Calculated properties

formula, symmetry, system, theory, remark, result, experiment
rhombohedral ScNaSe2, "R3m, no. 160", -, optB88-vdW, -, "calculated direct gap Eg,dir 1.813 eV", -
triclinic CuAgTe4O10, "P-1, no. 2", -, r²SCAN+D3(BJ), without LO-TO splitting, highest optical phonon frequency at Γ 774 cm⁻¹, -
orthorhombic Cu3Sn, "Immm, no. 71", -, SG4, -, average DOS within approximately ±0.4 eV of the Fermi level 0.252 states/eV per atom, -
orthorhombic VHf2MoC4, "Pmmm, no. 47", -, r2SCAN, -, calculated Eg 0.00 eV, -
rhombohedral CaBi2ZrO6, "R3, no. 146", -, PBEsol, -, mean atomic volume 14.8 Å³/atom, -
Ba2FeInO6, Fm-3m, -, LDA, not the ground state, average DOS within approximately ±0.2 eV of the Fermi level 0.181 states/eV per atom; spin polarisation in the vicinity of the Fermi level -51.97 %; largest atomic spin magnetic moment 2.448 μB, -
tetragonal rutile VO2, -, -, HSE06, -, mean atomic volume 9.7 Å³/atom, volume = 9.77 Å³/atom (diffraction)
tetragonal ZnHg2Te3, "I-4m2, no. 119", -, PET-MAD-S 1.6 (machine-learned potential), -, modulus of rigidity (Hill average) 15.58 GPa; VRH Young's modulus 41.59 GPa; C11 65.78 GPa; C12 22.34 GPa; C13 36.40 GPa; C33 56.49 GPa, -
cubic NaAg3HfS4, "P-43m, no. 215", -, vdW-DF3-opt1, -, mean atomic volume 24.4 Å³/atom, -
monoclinic MgCdZnTe3, "Cm, no. 8", -, r2SCAN, without LO-TO splitting, highest optical phonon frequency at Γ 256 cm⁻¹, -
tetragonal Ni2Cu2Al, "I4/mmm, no. 139", -2% biaxial strain in the (001) plane, PET-OMat-S (machine-learned potential), -, lowest optical phonon frequency at Γ (imaginary shown as negative) 146.4 cm⁻¹, -
hexagonal Zr4ZnInN2, "P-6m2, no. 187", -, r2SCAN, -, crystal density 7.052 g/cm3; mean nearest-neighbour (NN) spacing 2.456 angstrom; lattice parameter a 3.295 angstrom; cell parameter along the c axis 14.35 angstrom; mean distance d_avg of the 3 nearest atoms from the Zr site 2.269 angstrom, -
cubic ReO3, Pm-3m, at 6 GPa, HSE06, -, mean atomic volume 12.7 Å³/atom, ReO3 (Pm-3m) at ambient pressure: volume = 13.02 Å³/atom (diffraction)
Sr2Pd2FeRuGe4, C222, -, r2SCAN, -, average DOS within approximately ±0.4 eV of the Fermi level 0.503 states/eV per atom; spin polarisation in the vicinity of the Fermi level -16.26 %, -
HgCd3Se2Te2, Cmm2, -, r2SCAN, -, lowest optical phonon frequency at Γ (imaginary shown as negative) 17.65 cm⁻¹; average lattice thermal conductivity at 300 K 1.248 W/m-K; mean κ_lat of the monoisotopic crystal at T = 300 K 1.254 W/m-K, -
tetragonal Ru3Al2Si, "P4/mmm, no. 123", -, LDA, doubtful: it includes the strain energy of another functional's geometry, ΔEf -0.71 eV/atom, -